{"formula": "Ac3NS3", "sg": "Pmmn", "xc": "r²SCAN", "ΔE_f [eV atom⁻¹]": -2.18}
{"formula": "Li2WO4·H2O", "sg": "P2_1", "xc": "G0W0@r2SCAN", "computed direct–fundamental quasiparticle gap difference (G₀W₀, electron–hole interaction neglected) [eV]": 0.08}
{"formula": "AlB2-type YbB2", "xc": "r²SCAN", "volume [Å^3/atom]": 11.6, "expt.": "volume 11.38 Å³/atom (diffraction)"}
{"formula": "Th6ZnGe2", "sg": "I4/mcm", "xc": "r²SCAN", "crystallographic density D_x [g/cm^3]": 10.66, "E_coh per atom [eV atom⁻¹]": 5.44, "DOS at the Fermi level [per eV per atom]": 0.98}
{"formula": "Tl3VO4", "sg": "Imm2", "xc": "r²SCAN", "volume [Å^3/atom]": 19.7}
{"formula": "Ag2PO3", "sg": "P-31m", "xc": "r2SCAN+rVV10", "volume [Å^3/atom]": 12.9}
{"formula": "CePdSb", "sg": "P6_3mc", "xc": "r²SCAN", "ΔE_f [eV atom⁻¹]": -1.19}
{"formula": "NaYCl4", "sg": "P-1", "case": "ion: Na, by: vacancy, directions: 1", "xc": "a learned potential (on structures that it relaxed and DFT didn't)", "vacancy-mediated Na migration barrier (MLIP) [eV]": 0.23}